First-principles data

When Sn3C2Ge (I-4m2) is calculated with PBEsol (remark: doubtful), the density of electronic states g(E) within roughly 0.2 eV on either side of the Fermi level is 0.084 states/eV per atom. We ran rigid-ion Morse (force field) on ZnMgSiO4 (C2/m, no. 12) (-2% [010] uniaxial strain) and found that its average volume per atom is 10.5 Å3/atom. We ran SevenNet-l3i5 (machine-learned potential) on Sn4Cu4AgAu3 (Amm2, no. 38) and found that its bulk modulus B0 is 87 GPa. We ran PBEsol on a nanosheet of MoWSe4 (+1.5% in-plane uniaxial strain perpendicular to the shortest lattice vector) and found that its unit-cell edge length a is 3.262 angstrom, its cell length b is 5.752 angstrom, its mean nearest-neighbour (NN) spacing is 2.521 angstrom, its out-of-plane distance between the outermost atoms is 3.325 angstrom, its shortest center-to-vertex distance in the Se coordination polyhedron is 2.519 angstrom and its maximum distance from Se to its first-shell neighbors is 2.535 angstrom. We ran PBEsol on NbH (I4/mmm, no. 139) (-0.75% biaxial strain parallel to (001)) and found that its density of electronic states g(E) within roughly 0.2 eV on either side of the Fermi level is 0.547 states/eV per atom, its average vF is 4.725 10⁵ m/s, its strain energy is 0.920 meV per atom and its mean biaxial stress (tension positive) is -1.241 GPa. When cubic CaZrO3 (Pm-3m) (at 1.5 GPa) is calculated with r²SCAN, the average volume per atom is 13.8 Å3/atom. When CaZrO3 (Pm-3m) at ambient pressure is measured, the volume is 12.99 Å³/atom (diffraction). When NbTaS4 (P-3m1, no. 164) (+1.2% [1-100] uniaxial strain) is calculated with optB88-vdW, the density of electronic states g(E) within roughly 0.4 eV on either side of the Fermi level is 0.485 states/eV per atom. We ran CHGNet 0.3.0+D3(BJ) (machine-learned potential) on Sn3GeO8 (C2/m) (+1% biaxial strain in the (001) plane) and found that its strain energy is 1.232 meV per atom and its mean biaxial stress (tension positive) is 1.653 GPa.